Calculated properties

[r²SCAN] KCo2In9 (P6/mmm): mean atomic volume = 23.5 A^3/atom [observed: volume = 23.63 Å³/atom (293 K, diffraction)]
[GGA-PBEsol] NbW6MoPt4 (Pm), +1% biaxial strain in the (010) plane: mean atomic volume = 15.8 A^3/atom